formula	symmetry	system	experimental value	functional	average volume per atom [Å3/atom]
tantalum vanadium oxide TaVO5	I4mm	under an applied pressure of 8 GPa	TaVO5 (Pnma) at ambient pressure: volume = 16.19 Å³/atom (diffraction)	DFT-PBE	16